Experimentally, RuAs2 (Pnnm) has a volume of 16.61 Å³/atom (diffraction).
Task: estimate the WC result for marcasite-type ruthenium diarsenide (Pnnm, #58).
Answer: volume 17.0 Å³/atom

In experiments on SiO2 (P3221), the volume is 12.56 Å³/atom (diffraction).
Q: What does PBE give for fluorite-type silica (Fm-3m, #225)?
A: The volume is 8.1 Å³/atom.

Q: What does r2SCAN+D3(BJ) give for tetragonal K2CdF2I2 (P4/mmm, #123)?
A: The volume is 30.0 Å³/atom.

Q: What does PBE give for LaYLu2O6 (P-3m1)?
A: The volume is 15.7 Å³/atom.

Q: What does PBE give for monoclinic indium scandium oxide InScO3 (C2/m, #12) (+1% biaxial strain parallel to (010))?
A: The volume is 13.2 Å³/atom.

Measurements on HfSi (Pnma) find a volume of 16.97 Å³/atom (diffraction).
Task: estimate the PET-MAD-S 1.6 (machine-learned potential) result for orthorhombic hafnium monosilicide (Cmmm, #65) (Amm2 starting geometry).
Answer: volume 17.5 Å³/atom

Task: estimate the PBE+D4 result for MgH4ZnO4 (P2/m).
Answer: volume 8.2 Å³/atom

In the lab, SiC (R3m) shows a volume of 10.35 Å³/atom (diffraction).
Q: What does PBE give for monoclinic silicon carbide (C2/c, #15)?
A: The volume is 11.0 Å³/atom.

Task: estimate the PW91 result for tetragonal ordered InP0.5As0.25Sb0.25 (P-4m2, #115) (+0.75% biaxial strain parallel to (001)).
Answer: volume 29.5 Å³/atom

In experiments on ZnS (8-layer polytype, P63mc) at ambient pressure, the volume is 19.71 Å³/atom (diffraction).
Q: What does PBEsol give for 8H-ZnS (P63mc) (at 8 GPa)?
A: The volume is 17.7 Å³/atom.

Q: What does MACE-MPA-0 (machine-learned potential) give for CrWSb2 (P-3m1) (remark: doubtful: it relaxed to a cell whose proportions differ from the given one's by over 8%)?
A: The volume is 20.5 Å³/atom.

Task: estimate the LDA result for Mn2HfTiO6 (R3) (-1% biaxial strain in the (0001) plane).
Answer: volume 10.5 Å³/atom

Task: estimate the PBE result for TiSiC2 (P63mc) (+1.5% biaxial strain in the (0001) plane).
Answer: volume 12.0 Å³/atom

Experimentally, Nb (Im-3m) has a volume of 18.56 Å³/atom (diffraction).
Task: estimate the PBEsol result for cubic niobium (Fm-3m, #225).
Answer: volume 18.1 Å³/atom

Q: What does PW91 give for trigonal ordered In0.5Ga0.5As (P3m1, #156)?
A: The volume is 26.6 Å³/atom.

Task: estimate the PET-OMAD-S (machine-learned potential) result for rhombohedral ordered In0.2Al0.8Sb (R3m, #160).
Answer: volume 30.1 Å³/atom

Task: estimate the rigid-ion Morse (force field) result for tetragonal ordered Mg0.6Zn0.4O (I4/mmm, #139) (under an applied pressure of 10 GPa).
Answer: volume 8.9 Å³/atom

Task: estimate the r2SCAN result for NbWGe2 (Pmmm) (at 3 GPa).
Answer: volume 15.9 Å³/atom

Task: estimate the MACE-MPA-0 (machine-learned potential) result for Ge2BiSb3Te8 (Cm) (-1.6% uniaxial strain along [100]).
Answer: volume 33.9 Å³/atom

When unstrained Li3N (P6/mmm) is measured, the volume is 11.36 Å³/atom (diffraction).
Q: What does MACE-MPA-0 (machine-learned potential) give for β-lithium nitride (P6_3/mmc, #194) (+1.5% biaxial strain parallel to (10-10))?
A: The volume is 8.8 Å³/atom.

Task: estimate the PBE result for Hf3SnO8 (P2/m) (at 3 GPa).
Answer: volume 12.5 Å³/atom

Q: What does PBE+D3(BJ) give for trigonal hafnium molybdenum rhenium sulfide HfMo2ReS8 (P3m1, #156) (uniaxial strain ε = -1.5% along [0001])?
A: The volume is 17.9 Å³/atom.

Task: estimate the RPBE result for rhombohedral MgZn3GeO6 (R3m, #160).
Answer: volume 12.0 Å³/atom

Q: What does rigid-ion Morse (force field) give for tetragonal ordered Mg0.5Zn0.5O (P-4m2, #115) (-1% biaxial strain parallel to (001))?
A: The volume is 11.8 Å³/atom.